## yttrium orthoniobate (C2/m)
GGA-PBEsol results
heat of formation: -3.15 eV/atom

## MgIn8 (I4/mmm)
r²SCAN results
heat of formation: -0.02 eV/atom

## hafnium zirconate (Pmn2_1)
RPA@r2SCAN results
remark: doubtful: it includes the strain energy of another functional's geometry
heat of formation: -3.65 eV/atom

## TiTaWMo (Pmmm)
DFT-LDA results
remark: doubtful: it includes the strain energy of another functional's geometry
heat of formation: -0.05 eV/atom

## Pt2SSe2Te (P3m1)
vdW-DF3-opt2 results
heat of formation: -0.37 eV/atom

## Ti3Fe3Ir3InGa2 (Imm2)
AM05 results
heat of formation: -0.57 eV/atom

## La5YAu4Ag2 (I4mm)
r²SCAN results
heat of formation: -0.66 eV/atom

## Zr3In2Zn (P4/mmm)
DFT-LDA results
heat of formation: -0.38 eV/atom

## Rb2LiIrBr6 (P-3m1)
PET-OMat-S (machine-learned potential) results
heat of formation: -1.28 eV/atom

## BaPd2 (P6/mmm)
HSE results
heat of formation: -0.59 eV/atom

## AgCuIn (I4mm)
optB88-vdW results
heat of formation: 0.07 eV/atom

## KGaSe2 (I-42d)
r²SCAN results
heat of formation: -1.09 eV/atom

## NbMo2Si6 (C222)
MS-B86bl results
heat of formation: -0.46 eV/atom

## ZrNi5 (Cmmm)
RPA@r2SCAN results
heat of formation: -0.22 eV/atom
measured: ZrNi5 (F-43m): formation enthalpy = -210 kJ/mol

## CdGeAsSb (Cc)
r²SCAN results
heat of formation: -0.07 eV/atom

## Rb2Te5 (C2/m)
WC results
remark: doubtful: it includes the strain energy of another functional's geometry
heat of formation: -0.55 eV/atom